According to DFT (LDA), TiNiSi (F-43m) (+2.4% uniaxial strain along [001]) has a volume of 13.8 Å³ per atom. Experiment gives unstrained TiNiSi (Pnma) a volume of 13.19 Å³/atom (diffraction).

At the hybrid DFT (HSE06) level, rhombohedral Al4C3 (R-3m) (+2.25% uniaxial strain along [0001]) shows a calculated smallest direct gap of 2.910 eV.

At the PBE+D3(BJ)+SOC level, cubic barium tin oxide (No. 221) (at 20 GPa) shows a volume of 13.1 Å³ per atom. In the lab, BaSnO3 (Pm-3m) at ambient pressure shows a volume of 13.87 Å³/atom (diffraction).

At the DFT (r2SCAN) level, B11 ZrAg (No. 129) shows a resistivity from phonons at 300 K (in the basal plane) of 15.37 μΩ cm, a resistivity from phonons at 300 K (along c) of 18.05 μΩ cm, an electron-phonon coupling constant λ of 0.281 and an electrons' mean free path at 300 K of 8.638 nm.